First-principles data

- beta-Li₅AlO₄: HSE06 hybrid DFT calculated energy gap 6.78 eV
- Sc4MgIn3 [Pmma]: r2SCAN meta-GGA calculated energy gap 0.00 eV
- Zn4TeSe3 [R3m]: HSE06 hybrid DFT calculated energy gap 1.42 eV
- Mg2GeO4 [Fd-3m]: HSE06 hybrid DFT calculated energy gap 5.19 eV; vs experiment: Mg2GeO4 (spinel, Fd-3m): optical gap 5.1 eV (film, spectroscopic ellipsometry)
- SrZr(BO₃)₂ [R3̄]: HSE06 hybrid DFT calculated energy gap 6.49 eV
- Rh2MnPb [Fm-3m]: r2SCAN meta-GGA calculated energy gap 0.00 eV
- NdAgTe2 [P-421m]: r2SCANh (remark: 4f levels left out) calculated energy gap 1.65 eV
- Ba₂La₂ZnW₂O₁₂ [R3̄]: HSE06 hybrid DFT calculated energy gap 4.75 eV; vs experiment: band gap 3.75 eV (powder, diffuse reflectance)
- CuMg₂GaS₄ [Pmn2₁]: HSE06 hybrid DFT calculated energy gap 3.06 eV
- K2ThS3 [C2/m]: r2SCAN meta-GGA calculated energy gap 3.43 eV
- Sr₃Ga [P6₃/m]: r2SCAN meta-GGA calculated energy gap 0.00 eV
- B6P [R-3m]: r2SCAN meta-GGA calculated energy gap 2.67 eV; vs experiment: band gap 3.3 eV (300 K, indirect)
- ZnAl₂Se₂S₂ [C2]: HSE06 hybrid DFT calculated energy gap 3.54 eV
- ScV₂O₆ [Cm]: r2SCAN+U calculated energy gap 0.99 eV
- Y₂Te₂Se [P3̄m1]: HSE06+D3 calculated energy gap 1.10 eV
- orthorhombic Cu₂ZnSiSe₄: an optimally tuned hybrid with spin-orbit coupling calculated energy gap 1.88 eV; vs experiment: band gap 2.2 eV (wurtz-stannite, 300 K, indirect)
- LaPoF [P63/mmc]: HSE06 hybrid DFT calculated energy gap 1.29 eV
- Cd4OS3 [P-43m]: r2SCAN meta-GGA calculated energy gap 0.79 eV
- AgZnGaSe₃ [Cm]: HSE06 hybrid DFT calculated energy gap 1.14 eV
- HgIn₄P₄S [R3m]: HSE06 hybrid DFT calculated energy gap 1.13 eV
- Sc₂SiI₂ [R3̄m]: HSE06 hybrid DFT calculated energy gap 0.34 eV
- MgInF5 [C2/c]: HSE06 hybrid DFT calculated energy gap 7.08 eV
- wurtzite GaAs [P6₃mc]: HSE06 hybrid DFT calculated energy gap 1.35 eV; vs experiment: GaAs (phase not stated): band gap 1.42 eV (298 K, direct, high purity)
- La4Ga6O15 [Ima2]: HSE06 hybrid DFT calculated energy gap 4.73 eV